When CaSnO3 (Pnma) is measured, the ionisation energy is 8.207 eV (film, 17 nm, in situ UPS). A (0 0 1) slab of orthorhombic CaSnO3 (terminated by 2 O over O, from the bulk band edges) was studied in HSE06, where its ionization potential equals 7.49 eV.